cubic RbAlO2 [Fd-3m], (110)-plane biaxial strain: +3% | DFT-PBE | V/N 17 Å³/atom; vs lab value: unstrained RbAlO2 (Fd-3m): volume 15.47 Å³/atom (diffraction)
orthorhombic GeSiO4 [Cmmm], (001)-plane biaxial strain: +3% | DFT (LDA) | lowest zone-centre optic mode frequency (negative when imaginary) 192.1 cm-1 | average ε∞ 3.909
hexagonal Sn6SiO8 [P6_3mc], uniaxial [0001] strain of +1% | DFT-PBE | elastic strain energy 0.235 meV atom⁻¹ | σ_uniaxial (tensile > 0) 0.597 GPa
rhombohedral TiWCN [R3m] | DFT-PBEsol | enthalpy of formation -0.8 eV per atom